Computed values

With PET-MAD-S 1.6+D3(BJ) (machine-learned potential), we obtain for Ga4Al4TeSe7 (space group P3m1) ((0001) biaxial strain, ε = +0.75%) an average volume per atom of 25.5 Å^3/atom.
With PET-OMat-S (machine-learned potential), we obtain for IrCo2Cu2Al (space group Imm2) (P = 12 GPa) an average volume per atom of 11.8 Å^3/atom.
With MACE-MPA-0 (machine-learned potential), we obtain for Ba2PtO2F2 (space group I4/mmm) (-3.6% biaxial strain in the (110) plane) an average volume per atom of 17.4 Å^3/atom.
Calculations on CoAu5Ga2Bi2 (space group P3m1) with r2SCAN yield an average volume per atom of 21.2 Å^3/atom.
With EAM (force field), we obtain for Ta2PdNi3Al2 (space group P3m1) an average volume per atom of 15.2 Å^3/atom.
Calculations on Cd2Pb2SSe2Te (space group Amm2) with PBEsol yield an average volume per atom of 31.1 Å^3/atom.
Calculations on CrCo2PdN (space group P4/mmm) with MS1 yield an average volume per atom of 11.3 Å^3/atom.
With r2SCAN+D3(BJ), we obtain for MoH3F3 (space group R3m) an average volume per atom of 8.2 Å^3/atom.
Calculations on Ag3Cl5 (space group C2/m) (+2% strain applied along the [010] axis) with vdW-DF2 yield an average volume per atom of 27.0 Å^3/atom.
With vdW-DF-C09, we obtain for KAgCl3 (space group R-3c) (initial symmetry R3c) an average volume per atom of 25.2 Å^3/atom.
With PBEsol, we obtain for Ti3Au2In (space group P4/mmm) (P = 16 GPa) an average volume per atom of 15.5 Å^3/atom.
Calculations on Pd3Ge4 (space group C2/m) with PBEsol yield an average volume per atom of 16.8 Å^3/atom.
Calculations on NbV4Rh5 (space group P4/mmm) (+1.2% strain applied along the [100] axis) with r2SCAN yield an average volume per atom of 14.0 Å^3/atom.
With MACE-MPA-0 (machine-learned potential), we obtain for HfGa2-type TiAl2 (P = 15 GPa) an average volume per atom of 14.4 Å^3/atom. In the lab, TiAl2 (Cmmm) at ambient pressure shows a volume of 16.09 Å³/atom (diffraction).
Calculations on LaNi2Sb2 (space group I4/mmm) with SevenNet-0 (machine-learned potential) yield an average volume per atom of 20.9 Å^3/atom.
Calculations on Cu3P (space group Pm-3m) with revTPSS yield an average volume per atom of 20.3 Å^3/atom. Experimentally, Cu3P (P63cm) has a volume of 12.61 Å³/atom (diffraction).